Calculated properties

## YCrO3 (Pnma), -2% biaxial strain in the (100) plane
MACE-MPA-0+D3(BJ) (machine-learned potential) results
remark: not the ground state
volume: 11 Å³ per atom

## 6H-silicon carbide, initial structure: P63mc
PET-OMAD-S (machine-learned potential) results
volume: 10 Å³ per atom
experiment: volume = 10.36 Å³/atom (6-layer polytype, diffraction)